Computed values

C<sub>5</sub>Mo<sub>2</sub>W<sub>3</sub> (P-6m2) by r²SCAN -> electrical resistivity at 300 K 11.1 μΩ·cm
WC-type niobium(III) nitride, -1% uniaxial strain along [11-20] by PET-OMat-S (machine-learned potential) -> E<sub>strain</sub> 1.740 meV per atom, uniaxial stress (tension positive) -5.118 GPa
InGaZnO<sub>4</sub> (indium gallium zinc oxide) (R3m), -1.5% uniaxial strain along [11-20] by HSE -> computed band-gap energy 3.01 eV [expt.: unstrained InGaZnO4 (R-3m): band gap = 3.27 eV (powder, optical gap)]
AlAsCdSe (R3m) by HSE -> computed band-gap energy 1.98 eV
TiSiO<sub>4</sub> (titanium orthosilicate) (F-43m) by WC -> electron effective mass m* 3.59 m_e
AgHfPd (P4/nmm) by r²SCAN (remark: without LO-TO splitting) -> maximum zone-center phonon frequency (no LO-TO splitting) 168 1/cm
SrMgAu2Sn2 (P-3m1), on the lattice of SrMgAu2Ga2 by HSE -> N(E) within ~0.2 eV of E<sub>F</sub> 0.303 states/eV per atom
MoTeS4 (P2/m) by r2SCAN+rVV10 -> net spin moment 0.33 μB/atom
WP<sub>2</sub> (tungsten diphosphide) (C2/m), -3% biaxial strain in the (100) plane by rMS-RPBEl -> N(E) within ~0.2 eV of E<sub>F</sub> 0.292 states/eV per atom, E<sub>strain</sub> 35.52 meV per atom, direction-averaged in-plane stress σ<sub>ip</sub> (positive for tension) -13.31 GPa
Sc2Se2Te (Immm) by r2SCAN+SOC (remark: doubtful: it includes the strain energy of another functional's geometry) -> ΔE<sub>f</sub> -1.78 eV/atom
BaZnO<sub>2</sub> (barium zinc oxide) (Cmcm) by GGA-PBEsol (remark: without LO-TO splitting) -> maximum zone-center phonon frequency (no LO-TO splitting) 633 1/cm
CdNa<sub>2</sub>S<sub>4</sub>Sn (I-4) by r2SCAN+D3(BJ)-ATM -> computed band-gap energy 2.45 eV
PtTe<sub>2</sub> (platinum ditelluride) (Fd-3m) by TASK -> computed direct band gap 0.929 eV [expt.: PtTe2 (1T monolayer, P-3m1): band gap = 0.51 eV (monolayer, film, scanning tunneling spectroscopy)]
Pb4Hg2Se4TeS (Cm) by GGA-PBEsol -> ΔE<sub>f</sub> -0.28 eV/atom
Zn2C (P-3m1) by r²SCAN -> N(E) within ~0.2 eV of E<sub>F</sub> 0.283 states/eV per atom, Fermi-surface average of v<sub>F</sub> 7.968 10⁵ m/s, ħω_p (directional average) 6.505 eV, Drude plasma frequency for light polarized in the basal plane 6.563 eV, Drude plasma energy ħω_p along the c axis 6.389 eV, (ρλ)_avg over directions 10.45 10⁻¹⁶ Ω m²
W3Ge (P4/mmm) by r2SCAN+SOC -> N(E) within ~0.2 eV of E<sub>F</sub> 0.692 states/eV per atom, Fermi-surface average of v<sub>F</sub> 4.577 10⁵ m/s
F<sub>6</sub>PdRu (R-3), +0.5% biaxial strain in the (0001) plane by r²SCAN -> strain component in the direction normal to (0001) -0.451 %
TaVSi2P2 (P4mm) by HSE (remark: without LO-TO splitting) -> maximum zone-center phonon frequency (no LO-TO splitting) 514 1/cm
FrRb<sub>3</sub>Se<sub>2</sub> (P-4m2) by PET-MAD-S 1.6 (machine-learned potential) -> atomic volume 45.5 Å³ per atom
Ba<sub>2</sub>BiNbO<sub>6</sub> (C2/m) by QSGW -> computed direct band gap 3.853 eV [expt.: Ba2BiNbO6 (double perovskite, R-3): smallest direct gap = 3.24 eV (film, UV-vis transmission and reflection)]
AgInS<sub>2</sub> (silver indium disulfide) (P3m1) by RPA@r2SCAN -> ΔE<sub>f</sub> -0.59 eV/atom
K<sub>2</sub>TeO<sub>4</sub> (potassium tellurate(VI)) (I4/mmm) by LAK -> hole conductivity effective mass (directional harmonic mean) 2.203 m_e
MgCdHg2Te4 (Pm) by r2SCAN+D3(BJ)-ATM -> electron effective mass m* 0.07 m_e
HfCu2Zn (Fm-3m) by PET-OMAD-S (machine-learned potential) -> bulk modulus B 133 GPa